crystal & symmetry & case & method & remark & result & experimental value \\
\hline
Ca$_{6}$Si$_{2}$NF & Fm$\bar{3}$m & - & PET-MAD-S 1.6 (machine-learned potential) & - & bulk modulus 51 GPa & - \\
β-FeB & Pnma & - & HSE06 & doubtful & shear modulus (Hill average) 143.1 GPa; Young's modulus (Hill average) 344.6 GPa; Poisson's ratio (Hill average) 0.204; longitudinal speed of sound in a polycrystal 7.849 km/s; transverse speed of sound in a polycrystal 4.784 km/s; elastic Debye temperature 760.4 K & Young's modulus 343 GPa (298 K), Poisson's ratio 0.15 \\
Nb$_{2}$ZrCaO$_{8}$ & I$\bar{4}$m2 & - & MACE-MPA-0 (machine-learned potential) & - & volume 14.4 Å³/atom & - \\
TaIr3 & I4/mmm & - & optB88-vdW & - & volume 15.3 Å³/atom & TaIr3 (Pm-3m): volume 14.70 Å³/atom (diffraction) \\
GeSi$_{6}$C$_{6}$Sn & R3m & - & SevenNet-0 (machine-learned potential) & - & volume 12.5 Å³/atom & - \\
PdPt$_{3}$Ge$_{4}$ & Pm & - & LDA & - & density of states within about 0.2 eV of the Fermi level 0.267 states/eV per atom & - \\
InSc$_{3}$O$_{6}$ & R3 & - & evGW0@r2SCAN & - & calculated smallest direct gap 5.984 eV; median energy of the optical transitions 9.851 eV & - \\
AlRhIrTi & I$\bar{4}$m2 & - & r2SCAN & - & density 10.87 g/cm³; mean distance to the nearest neighbour 2.648 Å; lattice constant a 4.123 Å; lattice constant c 6.649 Å; mean distance from the Al site to its 12 nearest neighbours 2.737 Å & - \\
Ba3Zn2Sn2Pb2 & Cm & - & BEEF-vdW & - & calculated band gap 0.00 eV & - \\
Mg$_{6}$Cd$_{2}$S$_{5}$Te$_{3}$ & P3m1 & - & TASK & - & hole mass (harmonic mean over directions) 0.419 m_e & - \\
InFe$_{4}$Ti & F$\bar{4}$3m & - & AM05+SOC & doubtful & density of states within about 0.2 eV of the Fermi level 0.688 states/eV per atom; largest spin moment on one atom 1.902 μB; largest orbital moment on one atom, in size 0.049 μB & - \\
C$_{12}$H$_{4}$F$_{4}$Cl$_{2}$O$_{2}$ & P$\bar{1}$ & at 3 GPa & rVV10 & - & volume 10.6 Å³/atom & - \\